Simulation summary

hexagonal close-packed metallic lead by PBE+rVV10L → cell volume per atom 31 A^3/atom [experiment: volume 29.31 Å³/atom (diffraction)]
trigonal ScGe2SbTe5 (space group #156) by rev-vdW-DF2 → formation energy -0.4 eV per atom
orthorhombic gallium aluminum phosphide (Ga5AlP6) (space group #21), ε_biax = +1.2% in the (001) plane by HSE06@PBE → computed electronic band gap 2.1 eV
β-chromic phosphate by r²SCAN (remark: not the ground state) → computed electronic band gap 1.7 eV
tetragonal TiSi2C3 (space group #119), ε_biax = -1% in the (001) plane by LDA → computed electronic band gap 0.7 eV
ScInN2 (space group P3m1) by r²SCAN → density 6.459 g/cm3, mean nearest-neighbour (NN) spacing 2.281 Å, lattice constant a 3.257 Å, lattice parameter c 15.77 Å
orthorhombic GeSi2O6 (space group #21), +1% axial strain in the [001] direction by PBE (remark: doubtful) → shortest Ge nearest-neighbour distance 1.760 Å, distance from germanium to the furthest atom in its first coordination sphere 1.760 Å
Sr2ScNbO6 (space group I4/m), -1.5% uniaxial strain along [100] by r²SCAN → cell volume per atom 13 A^3/atom
tetragonal lead zirconium tin oxide (Pb2ZrSnO6) (space group #107) by SevenNet-l3i5 (machine-learned potential) → formation energy -1.9 eV per atom
monoclinic Sb2S3 (antimony(III) sulfide) (space group #12), ε_biax = -3% in the (001) plane by r²SCAN+D3(BJ) → softest optical mode frequency at q = 0 (negative if unstable) 41.05 cm-1
wurtzite CdS (space group P63mc), +1% uniaxial strain along [11-20] by PW91 → computed electronic band gap 1.2 eV [experiment: unstrained CdS (wurtzite, P63mc): band gap 2.42 eV (at Γ)]
tetragonal indium gallium phosphide (In2GaP3) (space group #119), (110) in-plane biaxial strain of -3%, no out-of-plane cell relaxation by PBEsol → electron band mass 0.11 m0